First-principles data

Formula; Space group; Functional; Volume [Å^3/atom]; measured
Mg-Ag-Zn compound Mg7Ag2Zn2; Imm2; r²SCAN; 19.9; -
KNa2SbCl6; R3; r2SCAN+rVV10; 27.6; -
yttrium cobalt aluminum germanide (Y2Co3AlGe4); P-4m2; r²SCAN; 16.3; -
actinium gold oxide (Ac2AuO2); I4/mmm; r²SCAN; 23.6; -
Y3WO9B; P63; r²SCAN; 11.8; -
Tl4Si5O12; C2/c; r²SCAN; 16.9; volume = 16.57 Å³/atom (293 K, diffraction)
BaCdV2O7; Pnma; r²SCAN; 14.8; -
Ti-Co-Ir-In compound TiCoIrIn; F-43m; r²SCAN; 15.1; -
8H-BaMnO3; P63/mmc; r2SCAN+U; 13.2; volume = 13.03 Å³/atom (diffraction)
calcium lead vanadium chloride (Ca2PbVCl8); P2/m; r2SCAN+U+rVV10; 26.6; -
yttrium iridium germanide (Y3Ir2Ge2); Pbcm; r²SCAN; 20.9; -
hafnium nickel silicide (Hf2NiSi); P21/m; r²SCAN; 16.8; -